Formula & Space group & System & Functional & Volume [Å³ per atom] & expt. \\
\hline
MgHgZnCdTe4 & Cm & -1% biaxial strain in the (010) plane & DFT-HSE06 & 33 & - \\
Ba2STe & R3m, #160 & - & DFT-r2SCAN & 51 & - \\
gittinsite (CaO7Si2Zr) & - & - & rigid-ion Morse (force field) & 13 & volume = 12.38 Å³/atom (diffraction) \\
AlHRbSb & P3m1, #156 & - & SevenNet-0+D3(BJ) (machine-learned potential) & 27 & - \\
Ca2CuSr & P4mm, #99 & - & r2SCAN+SOC & 34 & - \\
AsIr4Sb3Se4 & R3, #146 & - & DFT-PBEsol & 19 & - \\
silver tetrachloroaurate & C2/c, #15 & - & r2SCAN+D3(BJ) & 24 & volume = 24.88 Å³/atom (diffraction) \\
Bi2KLi2Rb3 & Pm, #6 & - & HISS & 41 & - \\
GaSb6P2As5 & R3m & - & WC & 27 & - \\
Al5TaTi2 & Pmm2, #25 & - & DFT-PBEsol & 16 & - \\
Cl8HfZr3 & R3m, #160 & - & rVV10 & 22 & - \\
ClH2MgRb & P4/mmm, #123 & - & DFT-PBEsol & 18 & - \\
LaRuSn3 & I4mm, #107 & - & DFT-r2SCAN & 25 & LaRuSn3 (Pm-3n): volume = 23.34 Å³/atom (diffraction) \\
AlRu3Ta & Cmcm, #63 & - & DFT-r2SCAN & 14 & - \\
Al2Ba2GeSiZn4 & Amm2, #38 & -2.25% [001] uniaxial strain & DFT-PBEsol & 21 & - \\
CaCuY2 & P4/mmm, #123 & - & DFT (LDA) & 27 & - \\
As2Ge2HfZr & P4mm, #99 & - & SevenNet-l3i5 (machine-learned potential) & 19 & - \\
Co2ReTi3 & P4/mmm, #123 & - & DFT-r2SCAN & 14 & - \\
Cl3InMg & Pm-3m, #221 & - & vdW-DF-cx & 25 & - \\
B4TaTi & Pmmm, #47 & superlattice, 1/1 stacking & PET-MAD-S 1.6 (machine-learned potential) & 9 & - \\
AgCaSi2Zn & I-4m2, #119 & - & DFT-r2SCAN & 18 & - \\
AlAs3Ga2 & P3m1, #156 & - & DFT (LDA) & 22 & - \\
AlMoPt2 & P4/mmm, #123 & - & DFT-PBEsol & 15 & - \\
C4La4O3S & Cm, #8 & - & DFT-PBEsol & 18 & - \\
GeMg4O8Si & P3m1, #156 & - & SCAN+rVV10 & 11 & - \\
HgMgS2 & Pmn21, #31 & - & DFT-HSE06 & 23 & - \\
CdNiC2O6 & R-3 & - & r2SCAN+rVV10 & 10 & - \\
ClK2O6Y & Fm-3m, #225 & - & DFT-r2SCAN & 12 & - \\
BCu2In2 & Immm, #71 & - & DFT-r2SCAN & 15 & - \\
chalcopyrite copper thiogallate & - & - & PET-MAD-S 1.6 (machine-learned potential) & 19 & volume = 18.72 Å³/atom (diffraction) \\
C2GaSTi4 & P-6m2, #187 & - & DFT-HSE06 & 13 & - \\
Zr3S3Se2Te & R3 & - & rVV10 & 26 & - \\